Calculated properties

formula & space group & system & expt. & functional & remark & result \\
\hline
trigonal magnesium antimonide & - & - & bulk modulus = 36.4 GPa (resonant ultrasound spectroscopy) & r2SCAN+D3(BJ) & - & bulk modulus K 49 GPa \\
Co3GeSi2Ti3 & No. 174 & -2.4% uniaxial strain along [1-100] & - & revTPSS & - & DOS within ~0.2 eV of EF 0.659 states/eV per atom \\
Sc5InN6 (scandium indium nitride) & No. 12 & +3% biaxial strain in the (001) plane & - & GGA-PBEsol & doubtful & elastic strain energy 23.97 meV/atom \\
Hg2Pb2SSeTe2 & No. 25 & - & - & GGA-PBEsol & - & ρ 6.902 g cm⁻³; average nearest-neighbor distance 2.731 angstrom; lattice parameter a 4.851 angstrom; b lattice parameter 8.873 angstrom; c-axis length 6.607 angstrom; mean bond length between the Pb site and its 4 nearest neighbours 2.988 angstrom \\
stannite Cu2CdSnS4 & I-42m & - & - & CHGNet 0.3.0+D3(BJ) (machine-learned potential) & - & atomic volume 20.7 A^3/atom \\
B1 indium(III) nitride & - & on the lattice of HfN & - & GGA-PBEsol & doubtful & Poisson's ratio (Hill) 0.284; aggregate compressional wave velocity VP 6.956 km/s \\
chalcopyrite magnesium silicon nitride & - & - & MgSiN2 (wurtzite-derived orthorhombic, Pna21): highest zone-centre phonon = 1026 cm⁻¹ (powder, Raman) & GGA-PBE & without LO-TO splitting & highest optical phonon frequency at Γ 851 1/cm \\
Pb3Ti2SnO9 & Cm & +3% shear strain between [001] and [010] & - & GGA-PBE & - & electron effective mass 1.32 m₀ \\
TlTaS3 (thallium tantalum sulfide) & No. 62 & - & - & r²SCAN & - & maximum first-shell S–neighbour separation r_max 2.762 angstrom \\
Li-La-Zn-In compound LiLa2ZnIn2 & No. 187 & - & - & PET-OMat-S (machine-learned potential) & - & isotropic shear modulus μ (Hill approximation) 15.74 GPa; aggregate Young's modulus Y (VRH) 41.72 GPa; C11 78.23 GPa; C12 29.00 GPa; C13 35.83 GPa; C33 35.74 GPa \\
Ru-Rh-Co compound RuRhCo2 & No. 156 & -0.75% biaxial strain in the (0001) plane & - & GGA-PBE & - & DOS within ~0.2 eV of EF 1.027 states/eV per atom; average electron speed at the Fermi level 3.714 10⁵ m/s; spin polarization P close to the Fermi level -10.25 %; max. atomic spin moment ms 1.766 Bohr magnetons \\
VTaO4 (vanadium tantalum oxide) & No. 36 & - & - & GGA-PBEsol & doubtful: the gap is so narrow that the bands may be inverted & electron effective mass 1.17 m₀ \\
W3MoS2Se6 & P3m1 & +1.6% biaxial strain in the (0001) plane & - & PBE+D3(BJ) & - & lattice parameter a 3.299 angstrom; c-axis length 25.07 angstrom; ρ 8.330 g cm⁻³; average nearest-neighbor distance 2.503 angstrom; shortest Mo–neighbor distance in the first coordination shell 2.427 angstrom; maximum first-shell Mo–neighbour separation r_max 2.540 angstrom \\
ordered Hf0.8Zr0.2C & No. 139 & - & - & PET-OMat-S (machine-learned potential) & - & formation energy -0.99 eV/atom \\
YCrB2 (yttrium chromium boride) & No. 194 & - & - & GGA-PBE & - & net magnetization 0.00 Bohr magnetons per atom \\
YAl3O6 & C2/m & -2.4% biaxial strain in the (001) plane & - & r²SCAN & - & lattice parameter a 10.42 angstrom; b lattice parameter 3.177 angstrom; c-axis length 6.929 angstrom; ρ 4.015 g cm⁻³; average nearest-neighbor distance 1.812 angstrom; shortest Y–neighbor distance in the first coordination shell 2.206 angstrom \\
Rb2PtS2 (rubidium platinum sulfide) & No. 71 & +1.5% biaxial strain in the (001) plane & - & GGA-PBE & - & maximum first-shell S–neighbour separation r_max 2.410 angstrom; out-of-plane strain normal to (001) -0.732 % \\
alpha-TeO2 & P41212 & -3% biaxial strain in the (100) plane & unstrained TeO2 (P41212): volume = 14.66 Å³/atom (diffraction) & GGA-PBEsol & - & atomic volume 14.0 A^3/atom \\
HgCuAs (mercury copper arsenide) & No. 129 & - & - & vdW-DF-C09 & - & atomic volume 17.8 A^3/atom \\
InGaAl2O6 & R3 & - & - & GW (G0W0@PBE) & - & calculated Eg^dir 5.371 eV \\
YSc4InN6 (yttrium scandium indium nitride) & No. 12 & - & - & GGA-PBEsol & - & formation energy -1.64 eV/atom \\
Pt2Pd2GeSi & Cm & - & - & GGA-PBEsol & - & DOS within ~0.4 eV of EF 0.323 states/eV per atom \\
C2N2NbTaW2 & No. 25 & +4.5% biaxial strain in the (001) plane & - & GGA-PBEsol & - & atomic volume 11.2 A^3/atom \\
WReO6 (tungsten rhenium oxide) & No. 51 & on the lattice of WMoO6 & - & r²SCAN & - & DOS within ~0.4 eV of EF 0.133 states/eV per atom \\